| Compound | Symmetry | Case | Theory | Remark | Result | observed |
|---|---|---|---|---|---|---|
| tetragonal AlNaS4Zn2 | No. 121 | - | DSH | - | theoretical band gap 4.5 eV | - |
| trigonal Se | P3121 | +3% biaxial strain in the (0001) plane | r²SCAN+D3(BJ) | - | volume 28 Å³ per atom | unstrained Se (P3121): volume 27.26 Å³/atom (diffraction) |
| hexagonal AuSbSr | No. 187 | ε_[11-20] = -0.8%, uniaxial | r2SCAN meta-GGA | - | theoretical band gap 0.0 eV | - |
| cubic double perovskite MnO6Sr2Te | - | - | GGA-PBEsol | not the ground state | bulk modulus 140 GPa | - |
| monoclinic Se3Y2 | No. 12 | (001) in-plane biaxial strain of +3%, no out-of-plane cell relaxation | HSE06 hybrid DFT | - | lowest optical phonon at the zone centre (negative if imaginary) 65.97 cm⁻¹ | - |
| cubic CuO4V2 | No. 227 | - | WC | not the ground state | theoretical band gap 0.0 eV | - |
| HfPd | Cmcm | - | HSE06 hybrid DFT | - | formation energy -0.8 eV per atom | formation enthalpy -134.8 kJ/mol (high-temperature mixing calorimetry at 1400 K) |
| trigonal C3CrTiW | No. 156 | - | optB88-vdW | - | net magnetic moment 0.3 μB per atom | - |
| hexagonal BiCuSn | No. 186 | - | HISS | - | lowest optical phonon at the zone centre (negative if imaginary) 29.69 cm⁻¹ | - |
| trigonal C6TiV2Zr3 | No. 156 | - | PET-OMAD-S (machine-learned potential) | - | bulk modulus 247 GPa | - |
| trigonal Ba2CaO9SrTa2 | No. 164 | - | DD-r²SCANH | - | theoretical band gap 5.9 eV | - |
| tetragonal BNi2Rh4Ti2 | No. 139 | - | GGA-PBEsol | without LO-TO splitting | highest zone-center phonon frequency 681 cm⁻¹ | - |
| rhombohedral Br6Ge2KTl | No. 146 | - | rSCAN | - | theoretical smallest direct gap 3.074 eV | - |
| K2CaSn2S4 | C2/m | - | r2SCAN meta-GGA | - | transverse speed of sound in a polycrystal 1.971 km/s; elastic Debye temperature 207.7 K | - |
| orthorhombic Ag3CaZn2 | No. 65 | - | PET-OMAD-S (machine-learned potential) | without LO-TO splitting | highest zone-center phonon frequency 217 cm⁻¹ | - |
| VGeBi | I4mm | - | HSEsol | - | lowest optical phonon at the zone centre (negative if imaginary) 82.60 cm⁻¹ | - |
| orthorhombic AgNiY2 | No. 38 | shear strain of +6.75% between the [001] and [100] directions | HSE06 hybrid DFT | - | lowest optical phonon at the zone centre (negative if imaginary) 82.71 cm⁻¹ | - |
| orthorhombic Ba3O8Sr | No. 71 | - | r2SCAN meta-GGA | - | hole mass (harmonic mean over directions) 2.848 m_e; highest zone-centre vibration of the computed cell 917.0 cm⁻¹ | - |
| cubic TaW3 | No. 223 | - | GGA-PBEsol | doubtful | density of states within about 0.2 eV of the Fermi level 0.668 states/eV per atom | - |
| orthorhombic AlB4N5 | No. 44 | - | PET-OMat-S (machine-learned potential) | - | bulk modulus 309 GPa | - |
| InGaSe2 | I4/mcm | on the lattice of InGaTe2 | r2SCAN meta-GGA | doubtful | lowest optical phonon at the zone centre (negative if imaginary) -48.63 cm⁻¹ | - |
| alpha-Ti | P63/mmc | +0.5% uniaxial strain along [11-20] | r2SCAN meta-GGA | - | density of states within about 0.2 eV of the Fermi level 0.935 states/eV per atom; mean Fermi velocity 3.109 10⁵ m/s; energy relative to the unstrained cell 0.195 meV/atom; uniaxial stress, positive in tension 0.715 GPa | - |
| tetragonal Ge2NiPd2Ru | No. 115 | ε_[001] = +1.5%, uniaxial | r2SCAN meta-GGA | - | lowest optical phonon at the zone centre (negative if imaginary) 74.98 cm⁻¹ | - |
| cubic FeGaSn | No. 216 | - | rSCAN | not the ground state; doubtful | density of states within about 0.2 eV of the Fermi level 0.945 states/eV per atom; mean Fermi velocity 3.991 10⁵ m/s | - |